{"compound": "trigonal SnWS₂Te₂", "space_group": "#156", "method": "MACE-MPA-0 (machine-learned potential)", "remark": "doubtful: it includes the strain energy of another functional's geometry", "E_form [eV/atom]": -0.2}
{"compound": "trigonal Sb₃B₅N₈", "space_group": "#156", "method": "PET-MAD-S 1.6 (machine-learned potential)", "remark": "doubtful: it includes the strain energy of another functional's geometry", "E_form [eV/atom]": 0.1}
{"compound": "trigonal YVZr₂", "space_group": "#156", "method": "r2SCAN", "remark": "doubtful: it includes the strain energy of another functional's geometry", "E_form [eV/atom]": 0.2}
{"compound": "Ti6Mn6B", "space_group": "Fd-3m", "method": "PBE", "E_form [eV/atom]": -0.2}
{"compound": "monoclinic Sr₃Pb₃Nb₄S₁₆", "space_group": "#12", "method": "LDA", "remark": "doubtful: it includes the strain energy of another functional's geometry", "E_form [eV/atom]": -1.1}
{"compound": "trigonal HfTa₅N₆", "space_group": "#162", "method": "PBE", "E_form [eV/atom]": -1.0}
{"compound": "Zn3S2Se", "space_group": "P63mc", "method": "r2SCAN", "E_form [eV/atom]": -0.9}
{"compound": "cubic Fe₃Pb", "space_group": "#225", "method": "PBEsol", "remark": "doubtful: it includes the strain energy of another functional's geometry", "E_form [eV/atom]": 0.4}
{"compound": "cubic ScTe (scandium monotelluride)", "space_group": "#225", "method": "LDA", "E_form [eV/atom]": -1.2}
{"compound": "tetragonal YSc₂P₃", "space_group": "#123", "method": "BLYP", "E_form [eV/atom]": -1.6}
{"compound": "cubic CrGa₄", "space_group": "#229", "method": "PET-OMat-S (machine-learned potential)", "E_form [eV/atom]": -0.1}
{"compound": "trigonal WSeTe", "space_group": "#164", "method": "PBE", "remark": "doubtful: it includes the strain energy of another functional's geometry", "E_form [eV/atom]": -0.2}
{"compound": "tetragonal SrAl₂PbO₆", "space_group": "#123", "method": "PBEsol", "remark": "doubtful: it includes the strain energy of another functional's geometry", "E_form [eV/atom]": -2.3}
{"compound": "cubic perovskite YAlO3", "space_group": "Pm-3m", "experiment": "YAlO3 (perovskite, Pnma): formation enthalpy = -1813.4 kJ/mol (298 K)", "method": "SCAN", "remark": "doubtful: it includes the strain energy of another functional's geometry", "E_form [eV/atom]": -3.6}
{"compound": "Ge3N4", "space_group": "P31c", "experiment": "Ge3N4 (phase not stated): formation enthalpy = -68.2 kJ/mol (298 K)", "method": "TPSS", "remark": "doubtful: it includes the strain energy of another functional's geometry", "E_form [eV/atom]": -0.1}
{"compound": "MoGeSi", "space_group": "Cm", "method": "PBE", "E_form [eV/atom]": -0.2}
{"compound": "rhombohedral In₅Bi", "space_group": "#166", "method": "PBE", "E_form [eV/atom]": 0.1}
{"compound": "tetragonal La₂RuScO₆", "space_group": "#87", "method": "MACE-MPA-0 (machine-learned potential)", "E_form [eV/atom]": -2.9}
{"compound": "elpasolite caesium silver indium chloride", "method": "SevenNet-0+D3(BJ) (machine-learned potential)", "E_form [eV/atom]": -1.6}
{"compound": "monoclinic ordered HgS₀.₅Se₀.₅", "space_group": "#8", "method": "MS2", "remark": "doubtful: it includes the strain energy of another functional's geometry", "E_form [eV/atom]": -0.2}
{"compound": "goethite (HFeO₂)", "system": "spins ferromagnetic", "experiment": "HFeO2 (goethite, Pnma): formation enthalpy = -559.33 kJ/mol (298.15 K)", "method": "PBE", "E_form [eV/atom]": -1.1}
{"compound": "GeSn4C", "space_group": "P3m1", "method": "PET-OMAD-S (machine-learned potential)", "E_form [eV/atom]": 0.5}
{"compound": "trigonal Hf₂VC₃", "space_group": "#164", "method": "SevenNet-l3i5 (machine-learned potential)", "E_form [eV/atom]": -0.8}
{"compound": "paraelectric lithium metaniobate", "experiment": "LiNbO3 (rhombohedral, R3c): formation enthalpy = -1342 kJ/mol (powder, 298 K, oxide melt solution calorimetry with thermochemical cycle)", "method": "LDA", "E_form [eV/atom]": -2.9}